DFT results

Crystal, Symmetry, Case, Functional, Remark, Highest zone-center phonon [cm-1], experiment
ordered Mg0.25Hg0.25Zn0.5S, "R3m, rhombohedral", "+2.4% biaxial strain parallel to (0001), zero out-of-plane strain", DFT (r2SCAN), without LO-TO splitting, 362, -
Ca2Ta2O7, "P-1, triclinic", lattice fixed to that of Ca2V2O7, DFT-PBEsol, without LO-TO splitting, 926, -
Ta3Ti2W, "Cmmm, orthorhombic", -, DFT-PBEsol, without LO-TO splitting, 229, -
Mg7Sn, Fm-3m, -, DFT-PBEsol, without LO-TO splitting, 250, -
TiIr2Cu, "P4/mmm, tetragonal", -, PET-OMAD-S (machine-learned potential), without LO-TO splitting, 226, -
Heusler TiRu2Ga, "Fm-3m, cubic", -, HISS, without LO-TO splitting, 237, -
ordered AlP0.6As0.4, "R3m, rhombohedral", -, DFT (r2SCAN), without LO-TO splitting, 464, -
K2PdCl4, "P4/mmm, tetragonal", -, DFT-PBEsol, without LO-TO splitting, 336, highest zone-centre phonon = 336 cm⁻¹ (vibrational spectroscopy)
La5YAu4Cd2, "I4mm, tetragonal", lattice fixed to that of La5YAu4Zn2, MACE-MPA-0 (machine-learned potential), without LO-TO splitting, 127, -
stannite Cu2HgSnSe4, I-42m, -, N12, without LO-TO splitting, 226, -
ZrNi5, "Cmmm, orthorhombic", -, EAM (force field), without LO-TO splitting, 315, -
ordered Mg0.4Zn0.6S0.6Se0.4, "R3m, rhombohedral", -, DFT (r2SCAN), without LO-TO splitting, 400, -
Ba2Cu3S5, "Cmmm, orthorhombic", "+3% biaxial strain parallel to (001), zero out-of-plane strain", DFT-PBEsol, without LO-TO splitting, 333, -
rock-salt TiC, -, -, WC, without LO-TO splitting, 536, -
PbGe2Si5, Cm, -, DFT (r2SCAN), without LO-TO splitting, 497, -
Hg3Zn2Te5, I-4m2, +1.2% uniaxial strain along [001], DFT (r2SCAN), without LO-TO splitting, 180, -
RbAlPH, "P63mc, hexagonal", -, DFT (r2SCAN), without LO-TO splitting, 1709, -
SnSi3, Pmmn, -2.25% biaxial strain in the (010) plane, PET-OMat-S (machine-learned potential), without LO-TO splitting, 496, -
AgCuZnSiSe4, "I-4, tetragonal", -, PET-MAD-S 1.6 (machine-learned potential), without LO-TO splitting, 391, -
NbRuIrCo, Pmmm, at 1.5 GPa, DFT (r2SCAN), without LO-TO splitting, 210, -
FeNi7, "Fm-3m, cubic", lattice fixed to that of FePd7, MACE-MPA-0 (machine-learned potential), without LO-TO splitting, 89, -
BaMgPd2Zn2, "P-3m1, trigonal", (11-20)-plane biaxial strain: +1%, PET-OMat-S (machine-learned potential), without LO-TO splitting, 227, -
Ba3Be3AsP2H3, R3, -, DFT-PBEsol, without LO-TO splitting, 1478, -
TaNbPt, "Fmmm, orthorhombic", -, SevenNet-l3i5 (machine-learned potential), doubtful: it relaxed to a cell whose proportions differ from the given one's by over 8%; without LO-TO splitting, 234, -
SrCa2Bi2, P-3m1, -, DFT (r2SCAN), without LO-TO splitting, 179, -
RhNiAg4, Pmmm, -, SevenNet-0 (machine-learned potential), without LO-TO splitting, 192, -
ordered AlSb0.75As0.25, "R-3m, rhombohedral", under 4.5 GPa, DFT-PBEsol, without LO-TO splitting, 302, -
CuAu-ordered CuInS2, -, (110)-plane biaxial strain: +3%, DFT (r2SCAN), without LO-TO splitting, 298, unstrained CuInS2 (I-42d): highest zone-centre phonon = 328 cm⁻¹ (infrared spectroscopy)
CsPSSe2, "Immm, orthorhombic", -0.8% [100] uniaxial strain, DFT-PBEsol, without LO-TO splitting, 509, -
CsInBr2, "C2/c, monoclinic", -, PET-OMat-S (machine-learned potential), doubtful: it relaxed to a cell whose proportions differ from the given one's by over 8%; without LO-TO splitting, 93, -
chalcostibite CuSbS2, -, -, DFT-PBEsol, without LO-TO splitting, 343, "CuSbS2 (orthorhombic chalcostibite, Pnma): highest zone-centre phonon = 332 cm⁻¹ (film, Raman spectroscopy)"
CsRb2Ir3S6, "Cm, monoclinic", (001)-plane biaxial strain: -1%, PET-MAD-S 1.6+D3(BJ) (machine-learned potential), without LO-TO splitting, 351, -